First-principles data

BaSrTi2O6 (space group No. 123) / DFT (r2SCAN) / a 3.956 Å / unit cell dimension c 7.909 Å / theoretical density 5.589 g/cm3 / mean distance to the closest neighbouring atom 2.130 Å
Ti2NbAl9 (space group C2/m) / DFT (r2SCAN) / a 9.393 Å / lattice constant b 3.820 Å / unit cell dimension c 11.47 Å / theoretical density 3.813 g/cm3 / mean distance to the closest neighbouring atom 2.699 Å / β angle of the conventional unit cell 114.1 °
C2Cl6Zn (space group P21/c), at 2 GPa / HSE06+D3 / a 5.404 Å / lattice constant b 8.622 Å / unit cell dimension c 9.975 Å / theoretical density 2.504 g/cm3 / mean distance to the closest neighbouring atom 1.784 Å / average distance from the Cl site to the atoms in its nearest-neighbour shell 1.764 Å
CsVCl3 (space group No. 194) / DFT (r2SCAN) (remark: doubtful: the run may have ended in a false, metastable or unconverged electronic or spin state) / a 7.339 Å / unit cell dimension c 5.770 Å / theoretical density 3.581 g/cm3 / mean distance to the closest neighbouring atom 2.700 Å / shortest Cl nearest-neighbour distance 2.461 Å / longest Cl–X distance (X = first-shell neighbor) 2.461 Å [measured: a = 7.23, c = 6.03 Å (hexagonal, CsNiCl3 type)]
InGaB4As6 (space group No. 8), uniaxial strain ε = -3% along [001] / hybrid DFT (HSE06) / a 6.308 Å / lattice constant b 10.95 Å / unit cell dimension c 6.132 Å / theoretical density 5.656 g/cm3 / mean distance to the closest neighbouring atom 2.136 Å / shortest As nearest-neighbour distance 2.064 Å
Nb2W5 (space group No. 166) / DFT (r2SCAN) / a 4.526 Å / unit cell dimension c 19.47 Å / theoretical density 15.94 g/cm3 / mean distance to the closest neighbouring atom 2.744 Å
HgGeBi2 (space group No. 122), uniaxial strain ε = +1.6% along [110] / DFT (r2SCAN) / a 6.693 Å / unit cell dimension c 12.60 Å / theoretical density 8.138 g/cm3 / mean distance to the closest neighbouring atom 2.804 Å / shortest Ge nearest-neighbour distance 2.771 Å / longest Ge–X distance (X = first-shell neighbor) 2.776 Å
Ruddlesden-Popper Ba2ZrO4, uniaxial strain ε = +2% along [001] / hybrid DFT (HSE06) / a 4.167 Å / unit cell dimension c 13.69 Å / theoretical density 6.006 g/cm3 / mean distance to the closest neighbouring atom 2.271 Å / shortest O nearest-neighbour distance 2.084 Å / longest O–X distance (X = first-shell neighbor) 2.130 Å [measured: unstrained Ba2ZrO4 (I4/mmm): a = 4.205, c = 13.587 Å (diffraction)]
La2FeScSe6 (space group No. 225), at a pressure of 2 GPa / DFT-PBEsol / a 9.621 Å / theoretical density 6.357 g/cm3 / mean distance to the closest neighbouring atom 2.541 Å / shortest Fe nearest-neighbour distance 2.298 Å / longest Fe–X distance (X = first-shell neighbor) 2.298 Å / volume strain εV -2.316 %
LaCuAl4Ge2 (space group No. 166) / DFT-PBEsol / a 4.152 Å / unit cell dimension c 31.31 Å / theoretical density 4.855 g/cm3 / mean distance to the closest neighbouring atom 2.564 Å
Sc2NbVO8 (space group No. 38) / DFT (r2SCAN) / a 6.524 Å / lattice constant b 5.845 Å / unit cell dimension c 8.581 Å / theoretical density 3.672 g/cm3 / mean distance to the closest neighbouring atom 1.821 Å
PbMgSSe (space group No. 160), at a pressure of 2 GPa / DFT (r2SCAN) / a 3.961 Å / unit cell dimension c 80.20 Å / theoretical density 6.264 g/cm3 / mean distance to the closest neighbouring atom 2.780 Å / shortest Pb nearest-neighbour distance 2.900 Å / longest Pb–X distance (X = first-shell neighbor) 3.011 Å
Ti2FeIr2PdZnGa (space group No. 24) / DFT-PBEsol / a 5.819 Å / lattice constant b 5.819 Å / unit cell dimension c 12.86 Å / theoretical density 11.86 g/cm3 / mean distance to the closest neighbouring atom 2.579 Å / shortest Zn nearest-neighbour distance 2.588 Å
TiNb2Ru4Al (space group No. 166), (0001) biaxial strain, ε = -1% / DFT (r2SCAN) / a 4.324 Å / unit cell dimension c 21.72 Å / theoretical density 9.418 g/cm3 / mean distance to the closest neighbouring atom 2.650 Å / shortest Al nearest-neighbour distance 2.656 Å / longest Al–X distance (X = first-shell neighbor) 2.714 Å
Ga2Al6N6AsP (space group No. 8), uniaxial strain ε = +2% along [100] / DFT (r2SCAN) / a 10.91 Å / lattice constant b 6.597 Å / unit cell dimension c 7.931 Å / theoretical density 3.899 g/cm3 / mean distance to the closest neighbouring atom 1.968 Å / shortest P nearest-neighbour distance 2.230 Å
BaSiO3 (space group R-3m), +1.5% biaxial strain in the (0001) plane / hybrid DFT (HSE06) / a 5.618 Å / unit cell dimension c 19.88 Å / theoretical density 5.871 g/cm3 / mean distance to the closest neighbouring atom 2.014 Å / shortest O nearest-neighbour distance 1.787 Å / longest O–X distance (X = first-shell neighbor) 1.874 Å [measured: unstrained BaSiO3 (P212121): density = 4.4 g/cm³]
Cu3AgAl4O8 (space group No. 166) / hybrid DFT (HSE06) / a 5.725 Å / unit cell dimension c 17.29 Å / theoretical density 5.425 g/cm3 / mean distance to the closest neighbouring atom 1.890 Å
GeBi2S2Te2 (space group No. 44), at a pressure of 4 GPa / DFT (r2SCAN) / a 5.626 Å / lattice constant b 5.993 Å / unit cell dimension c 11.53 Å / theoretical density 6.918 g/cm3 / mean distance to the closest neighbouring atom 2.646 Å / shortest Te nearest-neighbour distance 2.840 Å
VMnFeGa (space group No. 216) / DFT-PBEsol / a 5.685 Å / theoretical density 8.368 g/cm3 / mean distance to the closest neighbouring atom 2.462 Å
Bi3SbTe6 (space group No. 166), at a pressure of 6 GPa / r2SCAN+rVV10 / a 4.230 Å / unit cell dimension c 118.1 Å / theoretical density 8.243 g/cm3 / mean distance to the closest neighbouring atom 3.020 Å / shortest Bi nearest-neighbour distance 3.004 Å / longest Bi–X distance (X = first-shell neighbor) 3.163 Å
Na4LiI5 (space group No. 166), (11-20) biaxial strain, ε = -1% / hybrid DFT (HSE06) / a 4.486 Å / unit cell dimension c 55.10 Å / theoretical density 3.768 g/cm3 / mean distance to the closest neighbouring atom 3.146 Å / shortest Na nearest-neighbour distance 3.195 Å / longest Na–X distance (X = first-shell neighbor) 3.229 Å
FeIr4In3 (space group No. 123), (001) biaxial strain, ε = +2.4% / DFT-PBEsol / a 4.320 Å / unit cell dimension c 6.814 Å / theoretical density 15.27 g/cm3 / mean distance to the closest neighbouring atom 2.725 Å / shortest Ir nearest-neighbour distance 2.698 Å / longest Ir–X distance (X = first-shell neighbor) 3.055 Å
Mg2CdZnTe4 (space group No. 8) / DFT (r2SCAN) / a 15.00 Å / lattice constant b 4.514 Å / unit cell dimension c 7.849 Å / theoretical density 4.675 g/cm3 / mean distance to the closest neighbouring atom 2.728 Å / β angle of the conventional unit cell 99.90 °
AgInS2 (space group No. 166), at a pressure of 8 GPa / hybrid DFT (HSE06) / a 3.685 Å / unit cell dimension c 18.72 Å / theoretical density 6.489 g/cm3 / mean distance to the closest neighbouring atom 2.612 Å / shortest S nearest-neighbour distance 2.586 Å / longest S–X distance (X = first-shell neighbor) 2.693 Å [measured: AgInS2 (chalcopyrite, I-42d) at ambient pressure: density = 5 g/cm³ (low-temperature form); AgInS2 (R-3m) at ambient pressure: a = 3.772, c = 19.349 Å (293 K, synchrotron powder X-ray diffraction)]